Computed values

Crystal	Space group	Case	Method	Remark	Result	experiment
SnGe2SiO8	P2	-	PBE0	-	calculated widest DOS gap near the Fermi level EF 4.846 eV; calculated HOMO-LUMO energy gap ΔEHL 4.846 eV	-
ordered W0.5Mo0.5S2	P-6m2	ε_biaxial = -3%, strain plane (0001)	GFN1-xTB (tight binding)	-	calculated widest DOS gap near the Fermi level EF 1.167 eV; calculated HOMO-LUMO energy gap ΔEHL 1.167 eV	unstrained W0.5Mo0.5S2 (alloy, P63/mmc): band gap = 1.4 eV (photoluminescence at ambient conditions)
ZnN4H8Br2	C2/m	silicon substituting for nitrogen (Si_N), 1 in every 8 substituted	PBE0@PBE	-	calculated widest DOS gap near the Fermi level EF 2.320 eV; calculated HOMO-LUMO energy gap ΔEHL 2.222 eV; total spin moment ms of the cell 1 Bohr magnetons; maximum atom-resolved spin moment 0.213 Bohr magnetons	-
Zr2GeSiO8	I-4	neutral oxygen vacancy defect (Vac_O) (next to 1 Ge), supercell of 24 atoms	HSE06	-	calculated widest DOS gap near the Fermi level EF 4.006 eV; calculated HOMO-LUMO energy gap ΔEHL 4.006 eV	-
HfSTe	-	neutral hafnium vacancy defect (Vac_Hf) in a sheet, supercell of 36 atoms	RPBE	-	calculated widest DOS gap near the Fermi level EF 0.245 eV; calculated HOMO-LUMO energy gap ΔEHL 0.245 eV	-
magnesium aluminum oxide (MgAl2O4)	Imma	neutral oxygen vacancy defect (Vac_O) (next to 3 Al and 1 Mg), supercell of 28 atoms	PBEsol	-	calculated widest DOS gap near the Fermi level EF 2.318 eV; calculated HOMO-LUMO energy gap ΔEHL 2.318 eV	-
rutile GeO2	P42/mnm	-	PBE	-	calculated widest DOS gap near the Fermi level EF 1.399 eV; calculated HOMO-LUMO energy gap ΔEHL 1.399 eV	band gap = 4.68 eV (rutile)
ordered Ge0.875Sn0.125	Pmn21	-	PBE0	doubtful	calculated widest DOS gap near the Fermi level EF 0.306 eV; calculated HOMO-LUMO energy gap ΔEHL 0.306 eV	Ge0.875Sn0.125 (alloy, Fd-3m): band gap = 0.49 eV (film, 4 K, photoluminescence peak)
magnesium zinc rhodium oxide (MgZnRh4O8)	F-43m	-	HSE06@PBE	-	calculated widest DOS gap near the Fermi level EF 2.547 eV; calculated HOMO-LUMO energy gap ΔEHL 2.547 eV	-
SiC	P63mc	ε_biaxial = +3.6%, strain plane (0001)	PBE0	-	calculated widest DOS gap near the Fermi level EF 3.628 eV; calculated HOMO-LUMO energy gap ΔEHL 3.628 eV	unstrained SiC (4H, P63mc): band gap = 3.23 eV (indirect)
magnesium aluminum sulfide (MgAl2S4)	Pnma	germanium substituting for aluminum (Ge_Al) (4-fold site), 1 in every 8 substituted	r2SCAN	-	calculated widest DOS gap near the Fermi level EF 2.070 eV; calculated HOMO-LUMO energy gap ΔEHL 0.000 eV	MgAl2S4 (Pnma): optical gap = 4.33 eV (at 13 K, by optical absorption, on a single crystal)
indium gallium aluminum nitride (InGa2Al2N5)	Cm	-	HSE06@PBE	-	calculated widest DOS gap near the Fermi level EF 2.804 eV; calculated HOMO-LUMO energy gap ΔEHL 2.804 eV	-
InGaAl2Se6	P1	Ti substituting for Al (site 1 of 2), 25% Ti	mBJ	doubtful	calculated widest DOS gap near the Fermi level EF 1.041 eV	-
1T-HfS2	P-3m1	neutral sulfur self-interstitial (S_i), supercell of 27 atoms	HSE06@PBE	-	calculated widest DOS gap near the Fermi level EF 1.753 eV; calculated HOMO-LUMO energy gap ΔEHL 1.753 eV	undoped HfS2 (P-3m1): band gap = 1.96 eV
1T-SnSe2	P-3m1	-	PBE0@PBE	-	calculated widest DOS gap near the Fermi level EF 1.749 eV; calculated HOMO-LUMO energy gap ΔEHL 1.749 eV	band gap = 1.05 eV (approximate value)
ordered Ga0.5Al0.5Sb	R3m	-	HSE06@PBE	-	calculated widest DOS gap near the Fermi level EF 0.802 eV; calculated HOMO-LUMO energy gap ΔEHL 0.802 eV	-